Calculated properties

compound	space group	system	experiment	theory	result
wurtsalt N2ZnZr	-	-	-	r2SCANh	theoretical smallest direct band-gap energy Eg,dir 3.85 eV; volumetric mass density 6.27 g/cc
pyrite-type manganese disulfide	-	-	ordered moment 5 μB (for Mn, 4.2 K)	r2SCAN	highest magnetic moment on any atom 4.28 μ_B; Js 0.00 T; ferromagnetic stabilization energy relative to the lowest competing magnetic order -115 meV per magnetic atom
CdCsDySe3	Cmcm, #63	-	volume 31.00 Å³/atom (153 K, diffraction)	r2SCAN+rVV10	V/N 31.0 Å3/atom
GeMn3O6	R3, #146	-	-	r2SCAN+U	elastic shear modulus 72 GPa; elastic modulus 191 GPa
BaMgO6SrTe	F-43m, #216	-	-	derived from diffusion Monte Carlo on cohesion (with LDA's fixed nodes) and from the RPA on formation and cohesion (on r2SCAN's orbitals)	cohesive energy missed by the RPA 0.04 eV per atom
Fe3Sc2Si	P63/mmc, #194	-	-	r2SCAN+DMFT at 600 K with a fixed double counting	magnetic-ion contribution to the states at the poorer edge of the DMFT gap (0 if there is no gap or a wide band sets it) 0.00 %
Ge3Te4	R-3m, #166	-	-	r2SCAN+D4, for its lowest face	surface formation energy per unit area 0.15 J/m²; WF 4.89 eV
V8Co	I4/mmm	(211) surface	-	r2SCAN	surface energy per unit area 2.88 J/m²